InSbSe3 (space group Cmc2_1, #36) by r2SCAN => Kurtz–Perry effective second-harmonic generation coefficient d_KP 61.5 pm/V, maximum second-order NLO coefficient d for co-polarized fundamental and SH waves 90.7 pm/V, Miller coefficient 0.048 pm/V
GaAlO2 (space group R-3m, #166), holes by HSE06 with spin–orbit coupling => S (300 K, doping 1e+18 cm⁻³) 207 μV/K, S (300 K, doping 1e+19 cm⁻³) 168 μV/K, S (300 K, doping 1e+20 cm⁻³) 31 μV/K
Zn(IO3)(OH) (space group Cc, #9) by r2SCAN and r2SCAN+rVV10 (remark: signs depend on the cell's orientation) => electronic part of the linear electro-optic coefficient r42 0.96 pm/V, electronic part of the linear electro-optic coefficient r31 -0.19 pm/V, electronic part of the linear electro-optic coefficient r23 0.93 pm/V, electronic part of the linear electro-optic coefficient r13 0.34 pm/V, electronic part of the linear electro-optic coefficient r33 1.24 pm/V, electronic part of the linear electro-optic coefficient r21 0.21 pm/V
Ca2MgBiN (space group P4/mmm, #123), at 600 K by r2SCAN => 50% thermal conductivity accumulation frequency 62 cm^-1, 90% thermal conductivity accumulation frequency 264 cm^-1
BaNi3V2O8(OH)2 (space group R-3m, #166) by HSE06 => high-frequency dielectric constant 3.81, n 1.95, Δn 0.004, reflectance in the transparent region below the gap 0.104, electronic contribution to the polarizability 24.1 Å³ per formula unit
glaserite-type K3NaCr2O8 by r2SCAN => ΔH_f -2.14 eV atom⁻¹
BaLa2(Te3O8)(TeO3)2 (space group C2/c, #15) by r2SCAN (remark: without LO-TO splitting) => top zone-centre optical mode 810 cm^-1
Ta2NbO7F (space group Cmmm), electrons by r2SCAN with spin–orbit coupling => S (900 K, doping 1e+18 cm⁻³) -650 μV/K, S (900 K, doping 1e+19 cm⁻³) -452 μV/K, S (900 K, doping 1e+20 cm⁻³) -261 μV/K, S (900 K, doping 1e+21 cm⁻³) -92 μV/K
BiCoO(AsO4) (space group P-1), at 300 K by r2SCAN+U => third-order force as a percentage of the second-order force for classical thermal displacements 16, percent 4-phonon contribution to τ⁻¹ of heat-carrying phonons 7, Wigner coherence term as a percentage of total κ_L 8
Ag2SiSe3 (space group Cc, #9) by r2SCAN+rVV10 and r2SCAN => longitudinal e_max 0.32 C/m2, max. longitudinal piezo coefficient d 7.1 pC/N, max. piezo charge constant d (shear mode) 14.6 pC/N, magnitude of the hydrostatic piezoelectric strain constant 2.5 pC/N, max. longitudinal piezo voltage constant g 77.7 mV m/N, largest squared electromechanical coupling coefficient for thickness vibration 1.3 %
CsCl-type ScRh by r2SCAN => ħω_max 41 meV
Cs2Zn3S4 (space group Ibam, #72), conduction-band electrons by r2SCAN with spin–orbit coupling => S (300 K, doping 1e+18 cm⁻³) -423 μV/K, S (300 K, doping 1e+19 cm⁻³) -234 μV/K, S (300 K, doping 1e+20 cm⁻³) -86 μV/K, S (300 K, doping 1e+21 cm⁻³) -30 μV/K
sillenite Bi12SiO20 by r2SCAN => high-frequency dielectric constant 5.65, vibrational part of the static dielectric constant 36.1, n 2.38, Δn 0.000, reflectance in the transparent region below the gap 0.166, electronic contribution to the polarizability 75.8 Å³ per formula unit [experimental value: electronic permittivity = 5.7 (long-wavelength limit of the refractive index squared), refractive index = 2.54 (single crystal, at 633 nm)]
Ca4GeN4 (space group P21/c), electrons by r2SCAN with spin–orbit coupling => S (600 K, doping 1e+18 cm⁻³) -467 μV/K, S (600 K, doping 1e+19 cm⁻³) -273 μV/K, S (600 K, doping 1e+20 cm⁻³) -109 μV/K
CsYCdSe3 (space group Cmcm, #63), conduction-band electrons by r2SCAN with spin–orbit coupling => S (600 K, doping 1e+18 cm⁻³) -607 μV/K, S (600 K, doping 1e+19 cm⁻³) -410 μV/K, S (600 K, doping 1e+20 cm⁻³) -224 μV/K, S (600 K, doping 1e+21 cm⁻³) -92 μV/K
Aurivillius-phase CaBi2Ta2O9 (space group Cmc2_1, #36) by r2SCAN => per-axis rms displacement of Ca atoms from equilibrium at 0 K 0.047 Å, per-axis rms displacement of Bi atoms from equilibrium at 0 K 0.033 Å, per-axis rms displacement of Ta atoms from equilibrium at 0 K 0.027 Å, per-axis rms displacement of O atoms from equilibrium at 0 K 0.058 Å
InAlO3 (space group P6_3/mmc, #194), at 600 K by r2SCAN => κ_L ∥ a (within one 100 nm grain) 9.1 W/m·K, b-axis κ_ph within one 100 nm crystallite 9.1 W/m·K, lattice thermal conductivity κ_L of an individual 100 nm crystallite along the c axis 7.5 W/m·K
Re3N (space group P-6m2) by r2SCAN => a-axis resistivity at 300 K 17 uOhm cm, c-axis resistivity at 300 K 11 uOhm cm
Ba3Si4P6 (space group P2_1/m, #11), holes by r2SCAN with spin–orbit coupling (remark: The undoped crystal's own electrons and holes change the coefficient by 10 μV/K or more up to 10¹⁹ per cm³ at 900 K, and the second set's often at heavier doping and lower temperature too. Those values hang on the gap, and on giving electrons and holes the same relaxation time. r2SCAN usually makes a gap too narrow. HSE06 gives these bands a gap of 1.08 eV) => maximum power factor per unit relaxation time (PF/τ) at 300 K 4.0 ×10¹⁰ W/(m K² s), maximum power factor per unit relaxation time (PF/τ) at 600 K 12 ×10¹⁰ W/(m K² s), maximum power factor per unit relaxation time (PF/τ) at 900 K 19 ×10¹⁰ W/(m K² s)
AgHg2AlTe4 (space group I-42m, #121), holes by r2SCAN with spin–orbit coupling (remark: The undoped crystal's own electrons and holes change the coefficient by 10 μV/K or more up to 10¹⁸ per cm³ at 600 K and up to 10¹⁹ at 900 K, and the second set's often at heavier doping and lower temperature too. Those values, of which some even have their sign reversed, hang on the gap, and on giving electrons and holes the same relaxation time. r2SCAN usually makes a gap too narrow. HSE06 gives these bands a gap of 0.74 eV) => S (300 K, doping 1e+18 cm⁻³) 476 μV/K, S (300 K, doping 1e+19 cm⁻³) 282 μV/K, S (300 K, doping 1e+20 cm⁻³) 113 μV/K, S (300 K, doping 1e+21 cm⁻³) 35 μV/K
PbS (space group Pm-3m), holes by HSE06 with spin–orbit coupling => maximum power factor per unit relaxation time (PF/τ) at 300 K 35 ×10¹⁰ W/(m K² s), maximum power factor per unit relaxation time (PF/τ) at 600 K 100 ×10¹⁰ W/(m K² s), maximum power factor per unit relaxation time (PF/τ) at 900 K 160 ×10¹⁰ W/(m K² s)
K2Ba3Cu2Sb2S10 (space group C2/m, #12), conduction-band electrons by HSE06 with spin–orbit coupling => S (600 K, doping 1e+18 cm⁻³) -626 μV/K, S (600 K, doping 1e+19 cm⁻³) -428 μV/K, S (600 K, doping 1e+20 cm⁻³) -237 μV/K, S (600 K, doping 1e+21 cm⁻³) -80 μV/K
GeTa3(PO4)6 (space group R3, #146) by PBEsol+U (remark: signs depend on the cell's orientation) => piezoelectric stress coefficient e11 0.02 C/m2, piezoelectric stress coefficient e14 0.02 C/m2, piezoelectric stress coefficient e15 -0.20 C/m2, piezoelectric stress coefficient e22 -0.06 C/m2, piezoelectric stress coefficient e31 -0.02 C/m2, piezoelectric stress coefficient e33 -0.02 C/m2
Fe7Co (space group Immm, #71) by PBEsol => electron-phonon coupling strength in the minority spin channel 0.25, minority-spin transport electron-phonon coupling constant 0.25